Computed values

## ZnBe3O4 (Pmn21)
r2SCAN meta-GGA results
V/N: 7.9 Å^3/atom

## KTlF4 (P3121)
HSE06 hybrid DFT results
magnetization M: 0.00 μB/atom

## Cl1 S1 Sm1 (Pmmn, orthorhombic)
vdW-DF-cx results
remark: 4f moments left out
magnetization M: 0.00 μB/atom

## Na5 O8 S1 V1 (P2₁, monoclinic)
r2SCAN meta-GGA results
V/N: 14.8 Å^3/atom

## ZrNCl (R-3m)
r2SCAN+rVV10 results
E_f: -2.19 eV per atom

## Cs1 Pa1 S3 (Pm3̄m, cubic)
an optimally tuned hybrid (PBE-based) results
tuned fraction of short-range exact exchange: 25.6 %
spread of the WF selected for tuning: 2.66 Å²

## Fe1 Pa2 Sb4 (P4̄m2, tetragonal)
r2SCAN+rVV10 results
E_f: -0.52 eV per atom

## Ba2 Hg1 (I4/mmm, tetragonal)
r2SCAN+rVV10 results
E_f: -0.44 eV per atom

## La1 O6 Rb1 V2 (P4/mmm, tetragonal)
r2SCAN+U results
maximum local moment m_max: 0.70 μ_B
magnetization: 0.00 T
magnetic energy difference ΔE = E_other − EFM (lowest-energy other order): -24 meV per magnetic atom

## LiBO₂ (lithium metaborate) (P3₁21, trigonal)
HSE06 hybrid DFT results
computed E_gap: 10.39 eV
measured: LiBO2 (P21/c): optical gap 7.56 eV (vacuum-UV transmission cutoff)

## Ba2 Lu1 Nb1 O6 (I4/m, tetragonal)
HSE06 hybrid DFT results
computed minimum vertical gap between the valence and conduction bands: 4.64 eV
volumetric mass density: 7.22 g/cm3
decomposition energy ΔEd (compound minus competing phases): -73 meV/atom

## murdochite-type Mg₆MnO₈
r2SCAN+U results
maximum local moment m_max: 2.64 μ_B
magnetization: 0.00 T
magnetic energy difference ΔE = E_other − EFM (lowest-energy other order): -2 meV per magnetic atom